DFT results

beta-Ge3N4 (P6_3/m, No. 176) was studied in r²SCAN, where its ε∞ (r2SCAN) equals 4.77.

The (11-1) surface of Sr2GdRuO6 (P21/c) was studied in r²SCAN, where its surface energy γ equals 1.15 J/m^2.

MgO6Sb2 (P4_2/mnm, No. 136) was studied in the study of doping limits (r2SCAN, against HSE06's band edges), where its n-type doping limit below the CBM equals -1.11 eV and its Fermi-level limit for hole doping, measured upward from the top of the valence band equals 1.17 eV.

Cl5CuK2 (Pnma, No. 62) was studied in r2SCAN+rVV10, where its bulk modulus B0 equals 25 GPa.

Within r²SCAN, the (105) surface of CN2Ti3 (Immm, No. 71) is found to have a workfunction of 2.91 eV.

Within PBEsol, La3N3Ni2Si2 (I4/mmm, No. 139) is found to have a magnetic moment of 0.00 μ_B/atom.

Within the study of doping limits (r2SCAN, against HSE06's band edges), Nb2O4Sr (Pbcm, No. 57) is found to have an n-type doping limit below the CBM of 0.36 eV and a Fermi-level limit for hole doping, measured upward from the top of the valence band of -1.84 eV.

Within r²SCAN, a neutral O vacancy defect in BiInO6Te (P-31c, No. 163) (O-rich) is found to have an E_form of 2.77 eV.

Within r²SCAN, the (0001) surface of Gd3Ni7B2 (P63/mmc) is found to have a surface energy γ of 1.48 J/m^2.

In4MgSc3 (I4/mmm, No. 139) was studied in r²SCAN, where its density equals 5.80 g/cm^3, its energy above the convex hull of competing phases equals 23 meV per atom, its E_coh equals 3.40 eV atom⁻¹ and its DOS at EF equals 0.47 per eV per atom.

Within r²SCAN, IrK4O5 (C2, No. 5) is found to have a magnetic moment of 0.10 μ_B/atom.

Within r²SCAN, GaMg16Sr2 (R3m, No. 160) is found to have a magnetic moment of 0.00 μ_B/atom.

The (21-3) surface of Zn12ZrGe5O24 (P1) was studied in r²SCAN (remark: may be polar), where its surface energy γ equals 1.12 J/m^2.

Within r²SCAN, the (001) surface of CuF5Rb2 (Pnma, No. 62) is found to have a r²SCAN adsorption energy of H2O of -0.52 eV.

Ge2PdRb6 (R-3m, No. 166) was studied in r²SCAN, where its formation enthalpy equals -0.01 eV atom⁻¹.

Cd2Se3Zn (Imm2, No. 44) was studied in G0W0 with spin-orbit coupling, where its calculated energy band gap equals 1.82 eV. As measured, Cd2Se3Zn (alloy, P63mc) has a band gap of 1.99 eV (295 K, photoluminescence).

Within r2SCANh, PdS32Y16Zn7 (P-43m, No. 215) (remark: the magnetic order is undecided) is found to have a maximum magnetic moment on an individual atom of 1.02 μ_B and a μ0M of 0.02 T.

The (10-10) surface of CHf2In MAX phase was studied in PBEsol, where its surface energy γ equals 2.03 J/m^2.

The (30-2) surface of C6F12Te2 (P2_1/c, No. 14) was studied in r2SCAN+rVV10, where its surface energy γ equals 0.13 J/m^2.

Within the study of a defect (r2SCAN, against HSE06's band edges), interstitial H in ordered CuInSe0.5S1.5 (C2, No. 5) is found to have a ΔHf of the defect at EF = E_VBM + Eg/2 in its most favorable growth limit of 1.38 eV.

Within r²SCAN, the (110) surface of Al2BaMg10 (Fmmm, No. 69) is found to have a workfunction of 3.54 eV.

Bi4SnTe7 (P-3m1, No. 164) was studied in HSE06+D3, where its magnetic moment equals 0.00 μ_B/atom.

The (110) surface of BaIn (Pm-3m) was studied in r²SCAN, where its surface energy γ equals 0.48 J/m^2.

Within r²SCAN, Si2BAs (I-42d) is found to have a formation enthalpy of -0.09 eV atom⁻¹.